Calculated properties

Within SevenNet-l3i5 (machine-learned potential), orthorhombic Ba₂SrY₃Ag₃Sn₃ (Imm2) ((100) in-plane biaxial strain of +2%) is found to have a volume of 30.3 Å³/atom.

Within hybrid DFT (HSE06), Ru2As2TeSe (P-1) is found to have an energy of formation of -0.63 eV/atom.

Within DFT (PBEsol), orthorhombic cobalt monoboride (CoB) (Pnma) (+1.5% biaxial strain parallel to (100), zero out-of-plane strain) is found to have a density of states within about 0.2 eV of the Fermi level of 0.196 states/eV per atom, an energy relative to the unstrained cell of 7.817 meV/atom and a mean in-plane stress, positive in tension of 10.92 GPa.

Within hybrid DFT (HSE06), orthorhombic MgHF (Cmmm) is found to have a volume of 10.6 Å³/atom.

Within DFT (PBEsol), beta-niobium subcarbide (shear strain of +3.38% between the [11-20] and [1-100] directions) is found to have a density of states within about 0.2 eV of the Fermi level of 0.440 states/eV per atom, an energy relative to the unstrained cell of 6.385 meV/atom and a shear stress of 4.282 GPa.

chalcopyrite cadmium germanium diarsenide was studied in HSE12, where its calculated band gap equals 0.84 eV. In the lab, it shows a band gap of 0.53 eV (0 K).

Within SevenNet-0 (machine-learned potential), monoclinic YIrAgAl₅ (C2/m) is found to have a volume of 18.4 Å³/atom.

Within DFT (r2SCAN), NbPd (P4/nmm) is found to have an energy of formation of -0.30 eV/atom.

Within PET-OMat-S (machine-learned potential), rhombohedral CuAlSeTe (R3m) is found to have an energy of formation of -0.37 eV/atom.

Within PET-OMat-S+D3(BJ) (machine-learned potential), triclinic C₁₈H₁₂N₄ (P-1) is found to have a volume of 10.6 Å³/atom. When C18H12N4 (P-1) is measured, the volume is 11.19 Å³/atom (295 K, diffraction).

Cu2CdGeS2Te2 (Ama2) (+2.4% biaxial strain in the (100) plane) was studied in DFT (r2SCAN), where its lattice constant a equals 7.885 Å, its lattice constant b equals 8.515 Å, its lattice constant c equals 11.79 Å, its density equals 5.296 g/cm³, its mean distance to the nearest neighbour equals 2.447 Å and its shortest distance from Ge to its first shell of neighbours equals 2.343 Å.

tetragonal Fe₂Ni₉As (P4/mmm) was studied in MACE-MPA-0 (machine-learned potential), where its lowest optical phonon at the zone centre (negative if imaginary) equals 93.46 cm⁻¹.